Computed values

Compound; Symmetry; System; Theory; Remark; Result; experimental value
Cs2SnClBr5; I4mm; -; r²SCAN; -; volume 36 Å³/atom; -
SnSi13; R3m; -; GGA-PBEsol; -; volume 21 Å³/atom; -
stannite Cu2ZnSnSe4; -; +2% biaxial strain parallel to (110), zero out-of-plane strain; r²SCAN; -; calculated E_gap 0.0 eV; unstrained Cu2ZnSnSe4 (kesterite): band gap 1.0 eV (direct)
YVO4; I41/amd; -; r2SCAN+D3(BJ)-ATM; -; volume 13 Å³/atom; volume 13.28 Å³/atom (diffraction)
La2SbTe; R3m; -; PET-MAD-S 1.6 (machine-learned potential); -; volume 35 Å³/atom; -
Ta2CrIr; P4/mmm; -; r²SCAN; -; volume 15 Å³/atom; -
AuCu2In; P4/mmm; -; GGA-PBEsol; -; lowest zone-centre optic mode frequency (negative when imaginary) 72.17 cm-1; -
Cu2In4SbPTe4; C222; -; r2SCAN0; -; calculated minimum direct energy gap 1.611 eV; -
ZrTa2N; P4/nmm; -; GGA-PBEsol; -; lowest zone-centre optic mode frequency (negative when imaginary) 74.76 cm-1; -
CrFeCoSi; F-43m; -; optB86b-vdW; doubtful; volume 11 Å³/atom; -
YPd5Sn; P4/mmm; -; r²SCAN; -; calculated E_gap 0.0 eV; -
K2CdSnS4; I-4; under 0.5 GPa pressure; HSE; -; calculated minimum direct energy gap 2.803 eV; -
Rb3LuCl6; R-3; -; GGA-PBEsol; doubtful: two programs disagree under PBEsol; calculated E_gap 5.1 eV; -
In3AlP4; Pmm2; -; GGA-PBEsol; -; calculated E_gap 1.1 eV; In3AlP4 (alloy, P63mc): band gap 2.05 eV (nanostructure, 300 K, cathodoluminescence)
2H-CuAlO2; P63/mmc; -1.2% isotropic strain within the (11-20) plane; r2SCAN+D3(BJ)-ATM; -; ε(0) 9; unstrained CuAlO2 (R-3m): static permittivity 9.3 (single crystal, in the basal plane, infrared reflectance and fringe fit)
HfPbGe2O8; Pmmm; -; AM05; -; electron effective mass m* 0.20 m0; -
ordered In0.5Al0.5P; P-4m2; +2% isotropic strain within the (001) plane; PET-OMat-S+D3(BJ) (machine-learned potential); -; "lattice thermal conductivity at 300 K, averaged over x, y and z 34.63 W/m·K; κ_ph(300 K) perpendicular to the c axis 39.91 W/m·K; c-axis lattice thermal conductivity at 300 K 24.08 W/m·K; Tr(κ_L)/3 at 300 K with zero isotopic mass variance 34.72 W/m·K"; -
LuIn2Ga2N5; Imm2; -; GGA-PBEsol; -; electron effective mass m* 0.11 m0; -
Bi2VSbO8; I-4; under 10 GPa pressure; HSE; -; calculated minimum direct energy gap 3.481 eV; -
Ta3W2; R-3m; -; r²SCAN; -; volume 17 Å³/atom; -
NaGaGeO4; I-4; -; GGA-PBEsol; -; ε(0) 7; -
Ti2Zr2BiSb; Cmcm; -; r2SCAN+SOC; -; average DOS within approximately ±0.4 eV of the Fermi level 0.937 states/eV per atom; -
ZnGa7; Fm-3m; -; HSE12; doubtful: the k-mesh, or the interpolation on it, may be too coarse; average DOS within approximately ±0.2 eV of the Fermi level 0.238 states/eV per atom; -
cubic perovskite CsHgF3; -; -3.6% isotropic strain within the (111) plane; LDA (VWN); doubtful; m_h* (harmonic average over directions) 0.777 m0; -